According to DFT (PBE), Li₂AgPb [No. 216] has a volume per atom of 19 Å3/atom. Experiment gives it a volume of 18.61 Å³/atom (diffraction).

At the r2SCAN meta-GGA level, hexagonal Cs2NaFeF6 [R-3m] shows a volume per atom of 17 Å3/atom. Measurements on it find a volume of 17.39 Å³/atom (diffraction).

According to r2SCANh, LaScS3 [Pnma] has a volume per atom of 23 Å3/atom.

According to r2SCAN meta-GGA, ThAuSi [No. 194] has a volume per atom of 22 Å3/atom. Experiment gives ThAuSi (P-6m2) a volume of 21.81 Å³/atom (diffraction).

According to PBE+U, NaMnAsPO₇ [No. 1] has a volume per atom of 12 Å3/atom.

At the DFT (PBE) level, TiAl3-type HfGa₃ shows a volume per atom of 17 Å3/atom. As measured, HfGa3 (I4/mmm) has a volume of 17.01 Å³/atom (diffraction).

At the r2SCAN+rVV10 level, rock salt europium telluride [No. 225] shows a volume per atom of 34 Å3/atom. In the lab, it shows a volume of 35.68 Å³/atom (diffraction).

According to r2SCAN meta-GGA, LaCoNiB₂ [No. 119] has a volume per atom of 13 Å3/atom.